[DFT-HSE06] In₄Ga₂P₅As in No. 156, +4.5% uniaxial deformation along [1-100], cell otherwise fixed: calculated band gap = 0.61 eV
[PBEsol+DMFT] MnHfSb₂ in No. 164: calculated band gap = 0.00 eV
[HISS] WCoPt₆ in No. 69: calculated band gap = 0.00 eV
[v2-sregTM] TiPtS₂Se₂ in No. 164: calculated band gap = 0.00 eV
[GW (G₀W₀@r²SCAN)] Pb₂SeTe in No. 74: calculated band gap = 0.57 eV [measured: PbSe0.5Te0.5 (alloy, Fm-3m): band gap 0.3 eV (300 K, optical gap)]
[DFT-HSE06] YTi₃N₄ in No. 194: calculated band gap = 0.00 eV
[DFT-HSE06] Hf₃TaAl₂C₂ in No. 187: calculated band gap = 0.00 eV
[DFT-HSE06] Li₂Ge₂Se₃ in No. 12: calculated band gap = 1.40 eV
[DFT-r2SCAN] NiV₂Si₂ in No. 127: calculated band gap = 0.00 eV
[HSEsol] ScHSSe in No. 36, biaxially strained by +1% in the (010) plane: calculated band gap = 1.90 eV
[r²SCAN+rVV10] WZrTe₄ in No. 35: calculated band gap = 0.00 eV
[DFT-r2SCAN] La₃Rh₄Sn₄ in No. 71, constrained to the La₃Rh₄Ge₄ lattice: calculated band gap = 0.00 eV
[M05] Cd₂TaN₃ in No. 12: calculated band gap = 2.76 eV
[LMBJ] C₂H₆IAs in No. 61: calculated band gap = 3.77 eV
[DFT-PBEsol] Ni₅S in No. 12: calculated band gap = 0.00 eV
[HSE12s] Fe2Pt3Pd7 in C2/m: calculated band gap = 0.00 eV
[sX-LDA] K₅PtCuO₂ in No. 123: calculated band gap = 0.80 eV
[AM05] SnGe₁₃Si₂ in No. 156: calculated band gap = 0.00 eV
[HISS] Sc₃Rh₂Pt in No. 123, biaxially strained by -2% in the (001) plane: calculated band gap = 0.00 eV
[HISS] ScAlSi₂ in No. 164, constrained to the YAlSi₂ lattice: calculated band gap = 0.00 eV
[mBEEF] RbBi₂NbSe₆ in No. 12: calculated band gap = 0.32 eV
[TASK] MgCd₃TeSe₃ in No. 160: calculated band gap = 2.38 eV
[DFT-HSE06] CuAgCdSiSe₂Te₂ in No. 5: calculated band gap = 1.08 eV
[DFT-r2SCAN] Mo₂IrPt₅ in No. 38, biaxially strained by -1% in the (001) plane: calculated band gap = 0.00 eV